Simulation summary

NiPdSi (space group F-43m)
functional: PET-OMat-S (machine-learned potential)
average volume per atom: 14.1 A^3/atom

Sn3GeSe8 (space group P-3m1), sheet, 1 layer
functional: HSE03
electron affinity (EA): 5.39 eV

Hg2ZnTe3, (010) surface slab, ~13 Å thick ({110} of the parent cubic lattice), outermost Te replaced by S
functional: r²SCAN+D3(BJ)-ATM
IP: 5.19 eV

1T-hafnium diselenide, freestanding sheet, 2-layer slab
functional: LDA
electron affinity (EA): 5.31 eV

TaNbO5 (space group P21/m, monoclinic), (010) face, t_film = 5.7 Å
functional: PBE
remark: doubtful: it includes the strain energy of another functional's geometry
surface formation energy: 0.61 J/m2

Na2CdSn (space group P63/mmc, hexagonal), neutral cadmium antisite on the sodium site, 32-atom supercell, elemental reference states
functional: PET-MAD-S 1.6 (machine-learned potential)
ΔEf: 0.75 eV

TaNbCN (space group P3m1), neutral Nb vacancy, 36-atom cell, from the pure elements
functional: PET-OMAD-S (machine-learned potential)
ΔEf: 4.76 eV

Ga3P2As (space group Imm2), (010) surface, 11.8 Å film
functional: revPBE
electron affinity (EA): 3.89 eV

germanium disulfide-II, (110) face, t_film = 7.9 Å
functional: PBEsol+D3(BJ)
remark: doubtful: it includes the strain energy of another functional's geometry
surface formation energy: 0.81 J/m2

L10 NiPd
functional: r²SCAN
net magnetization: 0.61 μB/atom

HfSnO4 (space group Cmmm, orthorhombic), (010) face, t_film = 3.4 Å
functional: SevenNet-0 (machine-learned potential)
surface formation energy: 1.70 J/m2

orthorhombic zinc silicon nitride (space group Pna21, orthorhombic), gallium dopant on a silicon site, 25% Ga doping
functional: HSE03
theoretical largest gap near EF: 3.863 eV
theoretical energy gap between occupied and unoccupied states: 0.000 eV

Nb4C3N (space group Fmm2, orthorhombic), neutral carbon vacancy (site 2 of 2), 24-atom host supercell
functional: PBE
D(E) averaged from about 0.4 eV below to about 0.4 eV above EF: 0.598 states/eV per atom

4H hexagonal silver
functional: PBE+D3(BJ)
D(E) averaged from about 0.2 eV below to about 0.2 eV above EF: 0.272 states/eV per atom
⟨vF⟩: 13.64 10⁵ m/s

BaLaCuBO5 (space group P4bm, tetragonal)
functional: SevenNet-l3i5 (machine-learned potential)
average volume per atom: 13.4 A^3/atom
lab value: volume 12.96 Å³/atom (diffraction)

C15 CaPt2, scandium dopant on a calcium site, on 1 of 8 sublattice sites
functional: PBE
lattice parameter along the a axis: 7.686 Å
average bond length at the dopant site (16 nearest neighbors): 3.189 Å
relative change in volume per atom: -0.934 %

rock-salt indium nitride, (001) face, t_film = 4.7 Å
functional: RPBE
surface formation energy: 0.68 J/m2

Ga6As3PSb2 (space group P1, triclinic)
functional: PBEsol+D3
average volume per atom: 24.1 A^3/atom

Hg2SeTe (space group R3m, rhombohedral), indium dopant on a mercury site (next to 3 Se and 1 Te), on 1 of 14 sublattice sites
functional: LAK
theoretical energy gap between occupied and unoccupied states: 0.000 eV

Cu3Au-type Ni3Pt, (111) face, t_film = 6.3 Å
functional: PET-OMat-S (machine-learned potential)
surface formation energy: 1.85 J/m2

InGa2PSb2 (space group P3m1, trigonal), neutral phosphorus vacancy, 24-atom host supercell
functional: PBE
D(E) averaged from about 0.4 eV below to about 0.4 eV above EF: 0.207 states/eV per atom

Sr2TiNbO6 (space group I4/m, tetragonal)
functional: AM05
D(E) averaged from about 0.4 eV below to about 0.4 eV above EF: 0.207 states/eV per atom

rutile germania, (001) face, t_film = 5.8 Å
functional: HSE06@PBE
theoretical band gap Eg: 3.89 eV
lab value: bulk GeO2 (rutile, P42/mnm): band gap 4.68 eV (10 K, optical absorption)

SnGeSi4N8 (space group Pm), S substituting for N (site 4 of 8), 4.17% S
functional: PBEsol
average bond length at the dopant site (3 nearest neighbors): 2.262 Å
relative change in volume per atom: 1.831 %

MoAlB MAB phase, nitrogen dopant on a boron site, on 1 of 10 sublattice sites
functional: r²SCAN
lattice parameter along the a axis: 3.167 Å
lattice constant b: 14.32 Å
c lattice constant: 3.099 Å
average bond length at the dopant site (2 nearest neighbors): 1.957 Å
relative change in volume per atom: 1.388 %

Ti2Pt2GeSi (space group R3m, rhombohedral), (11-20) face, t_film = 8.3 Å
functional: r²SCAN
remark: doubtful: it includes the strain energy of another functional's geometry
surface formation energy: 2.20 J/m2

CdHgSeTe (space group R3m), (11-20) surface, 6.7 Å film
functional: AM05
IP: 5.16 eV

AlSc2N3 (space group I4/mmm, tetragonal), (001) face, t_film = 6.5 Å
functional: PBEsol
remark: doubtful: it includes the strain energy of another functional's geometry
surface formation energy: 1.20 J/m2

InGaPSb (space group R3m), neutral H interstitial, 28-atom cell
functional: revPBE
D(E) averaged from about 0.4 eV below to about 0.4 eV above EF: 0.180 states/eV per atom

HfZr2TiO8 (space group P-42m, tetragonal), vanadium dopant on a zirconium site, on 1 of 4 sublattice sites
functional: PBEsol
remark: doubtful
substitution energy: 4.11 eV

PtAu (space group P-6m2, hexagonal), (11-20) face, t_film = 12.5 Å
functional: PBEsol
WF: 5.28 eV

MnBiInTe4 (space group R3m), sheet, 2 layers
functional: PBE+D3(BJ)
mean nearest-neighbour distance: 2.909 Å
z_max − z_min of the atomic positions: 24.05 Å
mean layer spacing: 13.40 Å